Simulation summary

crystal	space group	case	method	remark	result	measured
hexagonal Ta4GaC3	P63/mmc, no. 194	-	r2SCAN	-	shear modulus 158 GPa; Young's modulus 392 GPa	-
hexagonal Cs3Lu3HfO8	P63/m, no. 176	(0001) surface	r2SCAN	-	ionization potential 1.96 eV	-
monoclinic CaMg7Ni2O10	C2/m, no. 12	(001) surface, against: Si	band alignment (HSE06, as a correction to r²SCAN+U+rVV10)	-	barrier for electrons from silicon by HSE06 at the most stable face 4.38 eV; barrier for holes from silicon by HSE06 at the most stable face -0.46 eV; limiting barrier from silicon by HSE06 -0.46 eV	-
hexagonal TbNi3B2	P6/mmm, no. 191	-	r2SCAN	-	density 8.93 g/cm³; energy above competing phases 75 meV/atom; states at Fermi level 0.61 per eV per atom	-
Ba2MgHgP2F2	P-4m2	-	r²SCAN+rVV10	-	volume 21.8 Å³ per atom	-
tetragonal Hf3Au4Sn4	I-42m, no. 121	(213) surface	r2SCAN	may be polar	surface energy 1.44 J/m²	-
monoclinic Cs2HgSiTe4	P2/c, no. 13	-	r²SCAN+rVV10	-	energy of formation -0.67 eV per atom	-
trigonal V2Tc	P-3m1, no. 164	-	r2SCAN	-	mean energy of a set of vacancies 3.16 eV	-
MgIr3O6	P21	(011) surface	r2SCAN	-	surface energy 1.66 J/m²	-
tetragonal Zr21S8	I4/m, no. 87	(310) surface	r2SCAN	-	surface energy 1.57 J/m²	-
tetragonal AgAl3P2Te2	P-4m2, no. 115	face: (0 0 1)	r²SCAN+rVV10, with faces that a learned potential relaxed and DFT didn't	-	formation energy of a 5 nm particle, from slabs that a learned potential relaxed and DFT didn't -0.366 eV per atom	-
monoclinic LiCaZnSiC6	Cm, no. 8	-	r2SCAN	-	energy of formation -0.16 eV per atom	-
U2BiSe	R-3m	-	r2SCAN	-	largest atomic moment 2.72 μB; magnetisation 0.00 T; size of the spin polarisation at Fermi level 0.00 %; lead of parallel spins over the best other order -31 meV per magnetic atom	-
trigonal RbAg2AsS4	P3121, no. 152	-	r²SCAN+rVV10	-	volume 24.5 Å³ per atom	-
orthorhombic cesium metagermanate (Cs2GeO3)	Cmcm, no. 63	-	HSE06	-	volume 22.6 Å³ per atom	Cs2GeO3 (P21/c): volume 22.51 Å³/atom (diffraction)
Nb5AlSb2	I4/mcm	-	r2SCAN	-	net moment 0.00 μB per atom	-
orthorhombic Al16Ti7OsO40	Pmm2, no. 25	-	HSE06	-	energy of formation -3.03 eV per atom	-
orthorhombic NaTaN2	Pna21, no. 33	-	HSE06	-	computed least direct gap 4.09 eV	-
tetragonal CsMgTaO4	I-4, no. 82	-	r2SCAN	-	density 4.32 g/cm³; energy above competing phases 57 meV/atom; cohesive energy 5.93 eV/atom	-
SmRu2Si2	I4/mmm	-	r2SCAN	-	shear modulus 88 GPa; Young's modulus 221 GPa	-
Ac6AsS5	P4/mmm	-	r2SCAN	-	shear modulus 38 GPa; Young's modulus 98 GPa	-
orthorhombic magnesium silicon nitride	-	-	HSE06	-	least vertical distance from the electrons' band to the next, near its edge, in HSE06, up to 5 eV 1.07 eV	-
monoclinic NaAgAu2Ti2O6	C2, no. 5	-	HSE06	-	computed band gap 2.00 eV	-
cubic CaZr3N4	Pm-3m, no. 221	-	r²SCAN+rVV10	-	volume 12.3 Å³ per atom	-
rhombohedral Mo3S7Br4	R-3m, no. 166	-	HSE06	-	computed band gap 2.94 eV	-
triclinic La5YO8(NO3)2	P-1, no. 2	-	HSE06	-	computed band gap 3.28 eV	-
monoclinic Li2HgIn2S5	Cm, no. 8	-	HSE06	-	computed least direct gap 2.18 eV; computed band gap with spin-orbit coupling 2.17 eV	-
trigonal Nb9C6Sb2	P-31m, no. 162	-	r2SCAN	-	density 7.60 g/cm³; energy above competing phases 160 meV/atom; cohesive energy 6.86 eV/atom; states at Fermi level 0.64 per eV per atom	-
cubic Ca6HfS8	Fm-3m, no. 225	-	r2SCAN	-	bulk modulus 55 GPa	-
hexagonal Y3CoSi5	P-62m, no. 189	-	r²SCAN+rVV10	the magnetic order is undecided	largest atomic moment 1.01 μB; magnetisation 0.00 T; size of the spin polarisation at Fermi level 0.00 %; lead of parallel spins over the best other order -1 meV per magnetic atom	-
cubic Mg12Pt9Zn4	F-43m, no. 216	-	r2SCAN	-	density 9.12 g/cm³; energy above competing phases 45 meV/atom; cohesive energy 3.80 eV/atom; states at Fermi level 0.27 per eV per atom	-
hexagonal KPt5	P6/mmm, no. 191	-	r2SCAN	-	bulk modulus 161 GPa	-